Calculated properties

Q: What does revPBE give for a (112̄0)-oriented surface of Pb₂SSe [R3̄m, #166] (8.5 Å thick layer)?
A: The computed VBM–CBM gap is 1.22 eV.
Measurements on bulk PbS0.5Se0.5 (alloy, Fm-3m) find a band gap of 0.33 eV (300 K).

Q: What does GGA-PBEsol give for Sr2ZrMnO6 [P4/mmm] (remark: not the ground state)?
A: The magnetic moment is 0.30 μ_B/atom.

Task: estimate the GGA-PBEsol result for a (001)-oriented surface of B1 lithium chloride (15.4 Å thick layer).
Answer: ionization potential 7.04 eV

Task: estimate the r²SCAN result for tin replacing aluminum (SnAl) (next to 1 Cu and 6 Pt) in Pt₃CuAl₄ [R3, #146] (dopant: Sn, 6.25%).
Answer: lattice parameter a 6.903 angstrom, unit cell dimension c 8.455 angstrom, mean distance between the dopant and its 7 nearest neighbours 2.706 angstrom and volumetric strain based on volume per atom 1.971 %